Na2RbBN2 (space group I4/mmm, no. 139) | HSE06 hybrid DFT | calculated band gap: 3.19 eV
Al3Cu2Ti (space group P4/mmm, no. 123) | r2SCAN meta-GGA | calculated band gap: 0.00 eV
AuRbF6 (space group R-3, no. 148) | r2SCAN meta-GGA | calculated band gap: 2.87 eV
KRb2I3 (space group P-3m1, no. 164) | DD-RSH-CAM | calculated band gap: 6.41 eV
HfSeH2 (space group R-3m, no. 166), (0001) biaxial strain, ε = -3% | r2SCAN+rVV10 | calculated band gap: 0.67 eV
CdHg3S2Se2 (space group Cmm2, no. 35), lattice fixed to that of Hg3ZnS2Se2 | B1WC (remark: doubtful: the gap is so narrow that the bands may be crossed or inverted) | calculated band gap: 0.12 eV
ordered CdS0.5Se0.5 (space group R3m, no. 160), (0001) biaxial strain, ε = +1.5% | HSEsol | calculated band gap: 1.49 eV
GaBP2 (space group R3m, no. 160) | HSE03 | calculated band gap: 0.94 eV
Sn2CuIrMg4 (space group P-6m2, no. 187) | MS-PBEl | calculated band gap: 0.00 eV
AgCu2AsS4 (space group I-42m) | HISS | calculated band gap: 2.20 eV
antiperovskite SnCa3O (space group Pm-3m, no. 221), (110) biaxial strain, ε = +0.75% | r2SCAN0 | calculated band gap: 1.22 eV
TaRb2FrO4 (space group I-42m, no. 121), (001) biaxial strain, ε = -2% | HSE06 hybrid DFT | calculated band gap: 4.85 eV
K2NiF4-type rubidium tetrafluorozincate (space group I4/mmm, no. 139) | HSE06 hybrid DFT | calculated band gap: 6.72 eV
ZrMnFeP2 (space group F222) | HSE06 hybrid DFT | calculated band gap: 0.00 eV
K2HgSnSe4 (space group I-42m), +3% biaxial strain in the (001) plane | r2SCANh | calculated band gap: 2.56 eV; vs lab value: unstrained K2HgSnSe4 (tetragonal): band gap = 2.01 eV
HfAg3NaS4 (space group P-43m, no. 215) | HSE06 hybrid DFT | calculated band gap: 2.44 eV
H2Pb2SOI2 (space group Cm, no. 8) | HSE06 hybrid DFT | calculated band gap: 2.62 eV
Zn2KBO3Cl2 (space group R32, no. 155), (0001) biaxial strain, ε = +1.5% | DFT (PBEsol) | calculated band gap: 3.83 eV; vs lab value: unstrained Zn2KBO3Cl2 (R32): optical gap = 6.42 eV (UV absorption edge)
geikielite (magnesium titanate) (space group R-3, no. 148), (11-20) biaxial strain, ε = +3% | HSE06 hybrid DFT | calculated band gap: 5.06 eV; vs lab value: unstrained MgTiO3 (R-3): band gap = 3.7 eV (298 K)
Ca2HgO3 (space group R-3m) | HSE06 hybrid DFT | calculated band gap: 3.59 eV
Sc3SiTe2 (space group Immm, no. 71) | HSE06 hybrid DFT | calculated band gap: 0.00 eV
BaZrN2 (space group P4/nmm) | WC | calculated band gap: 0.94 eV; vs lab value: band gap = 1.97 eV (polycrystal, optical absorption edge)
GaInHgTe4 (space group I-4, no. 82) | PBEsol+SOC | calculated band gap: 0.33 eV
MgCaSe2 (space group P-4m2, no. 115) | HSE06 hybrid DFT | calculated band gap: 3.51 eV